Computed values

Compound	Space group	Functional	Atomic volume [Å^3/atom]	experiment
epsilon-dititanium nitride	P42/mnm	GGA-PBE	12.4	volume = 12.37 Å³/atom (diffraction)
MgZnGe2O6	Cm	GGA-PBEsol	10.8	-